DFT results

At the r²SCAN level, the (0 1 0) surface of Au₄CuGa (space group Cmmm) (film 10.9 angstroms in thickness) shows a WF of 4.92 eV.
According to GGA-PBEsol, the (101̄0) surface of MgY₄Zn₂Al (space group R3̄m) (film 7.3 angstroms in thickness) has a surface formation energy of 1.26 J/m2.
At the GGA-PBEsol level, the (1 1 0) surface of V₃Cr₅ (space group P4/mmm) (film 6.1 angstroms in thickness) shows a WF of 4.91 eV.
At the HSE level, copper(II) selenate (space group C2/c) shows a calculated largest energy gap near the Fermi level of 3.895 eV, a calculated occupied-unoccupied gap of 3.895 eV and a maximum site-projected spin moment of 0.771 μ_B. When CuSeO4 (Pnma) is measured, the ordered moment is 0.9 μB (for Cu, give or take 0.1, at 7.2 K, by neutron diffraction, on a powder).
According to DFT-LDA, a sheet of Ge₂PtSe₂Te₂ has a valence band maximum below the vacuum level of 5.69 eV.
At the r²SCAN level, Sc4PAsBi2 (space group Imma) shows a volume of 23.3 Å3/atom.
At the r²SCAN level, the neutral v_Pb defect (site 2 of 3) in Pb₅SnSe₆ (space group P3̄m1) (periodic cell with 36 atoms) (remark: doubtful: the moment doesn't fit the electron count, so bands are partly filled on this k-mesh) shows a calculated largest energy gap near the Fermi level of 0.496 eV and a calculated occupied-unoccupied gap of 0.000 eV.
According to r²SCAN, Ag2BiO4 (space group I41/a) has an E_f of -0.55 eV/atom.
According to r²SCAN, the (100) surface of HfRhPtIn (space group I-4m2) (6.3 Å film) has a mean nearest-neighbour distance of 2.747 Å, a slab thickness d between the centres of the outermost atoms of 4.866 Å and a shortest nearest-neighbor distance of 2.663 Å.
According to r²SCAN+SOC, the (10-10) surface of IrAl6Si2 (space group P-62m) (11.5 Å film) has a density of states within about 0.2 eV of the Fermi energy of 0.226 states/eV per atom.
At the HSE12s level, the (1 1 0) surface of Nb₃In (space group P4/mmm) (film 4.8 angstroms in thickness) shows a calculated energy band gap of 0.00 eV. In the lab, bulk Nb3In (Pm-3n) shows a band gap of 0 eV (a metal, no gap).
According to optB86b-vdW, the (1 1 0) surface of ordered BaSe₀.₅Te₀.₅ (space group P4/mmm) (film 16.9 angstroms in thickness) (remark: doubtful: it includes the strain energy of another functional's geometry) has a surface formation energy of 0.39 J/m2.
According to r²SCAN+SOC, the (1 0 0) surface of SrCa₂Zn₂ (space group Cmmm) (film 4.4 angstroms in thickness) has a calculated energy band gap of 0.00 eV.
At the HSE level, the Ni_Zn defect (9-fold site) in Y₂PtZn₅ (space group P2₁/m) (1/20 substitution) shows a density of states within about 0.4 eV of the Fermi energy of 0.414 states/eV per atom.
According to r²SCAN, the (1 1 0) surface of TaNb₂W₃ (space group P4/mmm) (film 6.8 angstroms in thickness) has a mean nearest-neighbour distance of 2.761 Å, a slab thickness d between the centres of the outermost atoms of 4.564 Å and a shortest nearest-neighbor distance of 2.737 Å.
According to GGA-PBEsol, the (1 1 0) surface of Co₃GaAl₂ (space group P4/mmm) (film 8.0 angstroms in thickness) has a WF of 4.95 eV.